Simulation summary

When Ir$_{3}$Ge$_{7}$ (iridium germanide) (Im$\bar{3}$m, no. 229) (-1% strain applied along the [001] axis) is calculated with DFT-r2SCAN, the density is 10.97 g/cm³, the mean distance to the nearest neighbour is 2.534 Å, the shortest distance from Ge to its first shell of neighbours is 2.489 Å, the longest distance from Ge to its first shell of neighbours is 2.590 Å and the mean transverse strain is 0.256 %.

When CoGe$_{2}$Pd$_{3}$Si$_{2}$ (P4mm, no. 99) is calculated with DFT-PBEsol, the density is 8.639 g/cm³, the mean distance to the nearest neighbour is 2.460 Å, the lattice constant a is 4.697 Å, the lattice constant c is 5.051 Å and the mean distance from the Pd site to its 10 nearest neighbours is 2.664 Å.

When AsAuClIn (R3m, no. 160) is calculated with DFT-PBEsol, the density is 6.280 g/cm³, the mean distance to the nearest neighbour is 2.451 Å, the lattice constant a is 4.300 Å, the lattice constant c is 20.91 Å and the mean distance from the Au site to its 4 nearest neighbours is 2.713 Å.

When ZrHf$_{2}$Nb$_{2}$N$_{5}$ (zirconium hafnium niobium nitride) (Imm2, no. 44) is calculated with DFT-PBE, the density is 10.23 g/cm³, the mean distance to the nearest neighbour is 2.228 Å, the lattice constant a is 3.175 Å, the lattice constant b is 4.516 Å, the lattice constant c is 15.94 Å and the mean distance from the Hf site to its 6 nearest neighbours is 2.246 Å.

We ran DFT-PBE on Cu2Te (C2/c) and found that its density is 5.645 g/cm³, its mean distance to the nearest neighbour is 2.511 Å, its lattice constant a is 4.549 Å, its lattice constant b is 7.803 Å, its lattice constant c is 8.443 Å and its β of the conventional cell is 90.44 °. Experiment gives Cu2Te (phase not stated) a density of 7.27 g/cm³.

When CaPb2TeO6 (Fm-3m) is calculated with DFT-PBE, the density is 7.654 g/cm³, the mean distance to the nearest neighbour is 2.176 Å, the lattice constant a is 8.380 Å and the mean distance from the Ca site to its 6 nearest neighbours is 2.251 Å. Experiment gives CaPb2TeO6 (monoclinic) a density of 7.888 g/cm³ (X-ray density).

When WPt$_{3}$Si$_{4}$ (tungsten platinum silicide) (Pm, no. 6) is calculated with DFT-r2SCAN, the density is 12.16 g/cm³, the mean distance to the nearest neighbour is 2.451 Å, the lattice constant a is 5.635 Å, the lattice constant b is 3.416 Å, the lattice constant c is 6.255 Å and the β of the conventional cell is 90.67 °.

We ran DFT-PBEsol on the La-Mg-Pb compound La$_{2}$MgPb (P6$_{3}$/mmc, no. 194) and found that its density is 7.012 g/cm³, its mean distance to the nearest neighbour is 3.011 Å, its lattice constant a is 5.303 Å, its lattice constant c is 9.906 Å and its mean distance from the La site to its 11 nearest neighbours is 3.436 Å.

We ran DFT-PBE on AlAs$_{2}$B (P$\bar{4}$m2, no. 115) and found that its density is 4.202 g/cm³, its mean distance to the nearest neighbour is 2.237 Å, its lattice constant a is 3.684 Å, its lattice constant c is 5.463 Å and its mean distance from the As site to its 4 nearest neighbours is 2.299 Å.

When the Cu-Bi compound CuBi (P6$_{3}$/mmc, no. 194) is calculated with DFT-PBE, the density is 10.31 g/cm³, the mean distance to the nearest neighbour is 2.730 Å, the lattice constant a is 4.417 Å, the lattice constant c is 5.197 Å and the mean distance from the Cu site to its 8 nearest neighbours is 2.796 Å.

We ran DFT-PBEsol on pyrochlore Cd$_{2}$O$_{7}$Sb$_{2}$ and found that its density is 7.002 g/cm³, its mean distance to the nearest neighbour is 2.051 Å, its lattice constant a is 10.33 Å and its mean distance from the Sb site to its 6 nearest neighbours is 1.982 Å. When it is measured, a = 10.257 Å (powder, X-ray diffraction).

We ran DFT-PBE on c-Si and found that its density is 2.282 g/cm³, its mean distance to the nearest neighbour is 2.368 Å, its lattice constant a is 5.468 Å and its shortest distance from Si to another atom is 2.368 Å. Experiment gives Si (Fd-3m) a density of 2.33 g/cm³ (bulk) and a = 5.43 Å (298 K).

We ran DFT-PBEsol on INSr$_{2}$ (R$\bar{3}$m, no. 166) and found that its density is 5.016 g/cm³, its mean distance to the nearest neighbour is 2.833 Å, its lattice constant a is 3.964 Å, its lattice constant c is 23.07 Å and its mean distance from the Sr site to its 3 nearest neighbours is 2.639 Å. Experimentally, INSr2 (R-3m) has a = 4.01 Å (powder diffraction).

When Pb2Zr7O16 (R-3) is calculated with DFT-PBEsol, the density is 6.827 g/cm³, the mean distance to the nearest neighbour is 2.127 Å, the lattice constant a is 6.398 Å, the lattice constant c is 26.94 Å and the mean distance from the Pb site to its 8 nearest neighbours is 2.619 Å.

When LaB$_{6}$ (lanthanum boride) (Pm$\bar{3}$m, no. 221) is calculated with DFT-PBEsol, the density is 4.803 g/cm³, the mean distance to the nearest neighbour is 1.847 Å, the lattice constant a is 4.130 Å and the mean distance from the La site to its 24 nearest neighbours is 3.034 Å. Experimentally, it has a density of 4.712 g/cm³ (simple cubic, CsCl-type) and a = 4.153 Å (cubic, CsCl type).

We ran DFT-PBE on rocksalt GeS (Fm$\bar{3}$m, no. 225) and found that its density is 4.338 g/cm³, its mean distance to the nearest neighbour is 2.716 Å, its lattice constant a is 5.432 Å and its mean distance from the S site to its 6 nearest neighbours is 2.716 Å. In the lab, GeS (amorphous) shows a density of 3.31 g/cm³ (red-brown form, specific gravity).

When PtGe (P63/mmc) is calculated with DFT-r2SCAN, the density is 12.96 g/cm³, the mean distance to the nearest neighbour is 2.591 Å, the lattice constant a is 3.836 Å, the lattice constant c is 5.382 Å and the mean distance from the Ge site to its 6 nearest neighbours is 2.591 Å.

We ran DFT-PBEsol on the Ag-Zn compound AgZn (R$\bar{3}$m, no. 166) and found that its density is 9.355 g/cm³, its mean distance to the nearest neighbour is 2.746 Å, its lattice constant a is 2.838 Å, its lattice constant c is 13.22 Å and its shortest distance from Ag to another atom is 2.746 Å.

When rocksalt ClCu is calculated with DFT-PBEsol, the density is 5.263 g/cm³, the mean distance to the nearest neighbour is 2.500 Å, the lattice constant a is 4.999 Å and the shortest distance from Cu to another atom is 2.500 Å. When ClCu (sphalerite, F-43m) is measured, the density is 4.139 g/cm³ (298 K, X-ray density).

When Cd$_{5}$SSe$_{4}$ (I$\bar{4}$m2, no. 119) is calculated with DFT-PBEsol, the density is 5.490 g/cm³, the mean distance to the nearest neighbour is 2.607 Å, the lattice constant a is 4.273 Å, the lattice constant c is 30.14 Å and the mean distance from the Cd site to its 4 nearest neighbours is 2.615 Å.

When vacancy-ordered double perovskite Cl$_{6}$Cs$_{2}$Sn (Fm$\bar{3}$m, no. 225) (biaxially strained by -3% in the (001) plane) is calculated with DFT-PBEsol, the density is 3.707 g/cm³, the mean distance to the nearest neighbour is 2.693 Å, the shortest distance from Sn to its first shell of neighbours is 2.441 Å, the longest distance from Sn to its first shell of neighbours is 2.463 Å and the strain normal to the (001) plane is 2.799 %.

We ran DFT-PBEsol on N$_{2}$OTi$_{2}$ (I4/mmm, no. 139) and found that its density is 3.327 g/cm³, its mean distance to the nearest neighbour is 1.880 Å, its lattice constant a is 3.756 Å, its lattice constant c is 9.888 Å and its mean distance from the Ti site to its 4 nearest neighbours is 1.946 Å.

When LiIn3 (Pm-3m) is calculated with DFT-r2SCAN, the density is 6.375 g/cm³, the mean distance to the nearest neighbour is 3.187 Å, the lattice constant a is 4.507 Å and the mean distance from the In site to its 12 nearest neighbours is 3.187 Å.

We ran DFT-r2SCAN on C$_{3}$Sn (P$\bar{4}$m2, no. 115) and found that its density is 6.223 g/cm³, its mean distance to the nearest neighbour is 1.808 Å, its lattice constant a is 2.982 Å, its lattice constant c is 4.645 Å and its mean distance from the C site to its 4 nearest neighbours is 1.841 Å.

When Na$_{2}$TiCl$_{6}$ (sodium titanium chloride) (Fm$\bar{3}$m, no. 225) is calculated with DFT-PBE, the density is 2.223 g/cm³, the mean distance to the nearest neighbour is 2.590 Å, the lattice constant a is 9.712 Å and the mean distance from the Na site to its 12 nearest neighbours is 3.435 Å.

When Hf4Co7Ge6 (Im-3m) (-0.75% biaxial strain in the (110) plane) is calculated with DFT-PBE, the density is 10.89 g/cm³, the mean distance to the nearest neighbour is 2.495 Å, the shortest distance from Ge to its first shell of neighbours is 2.409 Å and the longest distance from Ge to its first shell of neighbours is 2.485 Å.

When the Pd-Co compound PdCo$_{3}$ (P$\bar{6}$m2, no. 187) is calculated with DFT-PBE, the density is 9.660 g/cm³, the mean distance to the nearest neighbour is 2.493 Å, the lattice constant a is 2.607 Å, the lattice constant c is 8.269 Å and the mean distance from the Pd site to its 12 nearest neighbours is 2.635 Å.

We ran DFT-r2SCAN on In$_{3}$AlAs$_{4}$ (indium aluminum arsenide) (Amm2, no. 38) and found that its density is 5.165 g/cm³ and its mean distance to the nearest neighbour is 2.550 Å.

We ran DFT-PBEsol on Co3PdGe4 (Pm) and found that its density is 8.839 g/cm³, its mean distance to the nearest neighbour is 2.346 Å, its lattice constant a is 5.376 Å, its lattice constant b is 3.295 Å, its lattice constant c is 6.085 Å and its β of the conventional cell is 90.52 °.

We ran DFT (LDA) on the Mg-Ag compound MgAg (Pm$\bar{3}$m, no. 221) and found that its density is 6.498 g/cm³, its mean distance to the nearest neighbour is 2.799 Å, its lattice constant a is 3.232 Å and its mean distance from the Ag site to its 8 nearest neighbours is 2.799 Å. In the lab, it shows a density of 6.111 g/cm³ (beta', single crystal, 77 K) and a = 3.32 Å (B2).

We ran DFT-PBEsol on HfNiSi (hafnium nickel silicide) (F$\bar{4}$3m, no. 216) (biaxially strained by -3% in the (001) plane) and found that its density is 9.776 g/cm³, its mean distance to the nearest neighbour is 2.448 Å, its shortest distance from Hf to its first shell of neighbours is 2.448 Å, its longest distance from Hf to its first shell of neighbours is 2.448 Å and its strain normal to the (001) plane is 2.337 %.

When AlAs$_{4}$B$_{3}$ (P$\bar{6}$m2, no. 187) is calculated with PBE+D3(BJ), the density is 3.765 g/cm³, the mean distance to the nearest neighbour is 2.077 Å, the lattice constant a is 3.596 Å, the lattice constant c is 14.14 Å and the mean distance from the As site to its 3 nearest neighbours is 2.077 Å.